| Crystal | Space group | Method | Result | experimental value |
|---|---|---|---|---|
| trigonal AuNi₈CuSn₂ | #156 | DFT-r2SCAN | density of states within about 0.4 eV of the Fermi level 1.006 states/eV per atom | - |
| orthorhombic MnCoGe | - | DFT-r2SCAN | density of states within about 0.4 eV of the Fermi level 0.353 states/eV per atom; spin polarisation near the Fermi level -8.82 %; largest spin moment on one atom 3.436 μB | ordered moment = 3.54 μB (for Mn, 1.2 K, neutron powder diffraction) |